* Si-I, neutral single vacancy (V_Si), 54 atoms/cell: GGA-PBE average outward displacement of the defect's nearest neighbors -0.099 Å, maximum host-atom displacement 0.099 Å
* chalcopyrite CuInSe2 (space group I-42d), (110) surface, 8.2 Å film: LDA ionisation energy 5.18 eV [observed: CuInSe2 (I-42d): ionisation energy = 5.65 eV (single crystal, (011) face, photoelectron spectroscopy)]